Calculated properties

Calculations on Ca₃ZnO₄ (R-3m) with MACE-MPA-0 (machine-learned potential) yield an average volume per atom of 13.0 Å3/atom.
Calculations on WTiO₄ (Pmn2₁) (at 8 GPa) with r²SCAN yield an average volume per atom of 10.5 Å3/atom.
Calculations on beta-NaS (-1.5% biaxial strain in the (11-20) plane) with PET-MAD-S 1.6 (machine-learned potential) yield an average volume per atom of 21.4 Å3/atom. Experimentally, unstrained NaS (R-3m) has a volume of 26.23 Å³/atom (diffraction).
Calculations on LiH (Fm-3m) (+3% uniaxial strain along [110]) with MACE-MPA-0 (machine-learned potential) yield an average volume per atom of 8.2 Å3/atom. When unstrained LiH (Fm-3m) is measured, the volume is 8.45 Å³/atom (diffraction).
With PBE+U, we obtain for RbTlNiO₂ (Cccm) an average volume per atom of 19.4 Å3/atom.
With PET-MAD-S 1.6 (machine-learned potential), we obtain for IrPtSi₂ (P2₁/m) (+0.5% biaxial strain in the (010) plane) an average volume per atom of 14.8 Å3/atom.
With r²SCAN, we obtain for Ba₂BiTaO₆ (I4/m) (-1.2% uniaxial strain along [001]) an average volume per atom of 15.7 Å3/atom.
With r²SCAN+D4, we obtain for wurtzite AlN (at 9 GPa) an average volume per atom of 9.9 Å3/atom. When AlN (P63mc) at ambient pressure is measured, the volume is 10.43 Å³/atom (diffraction).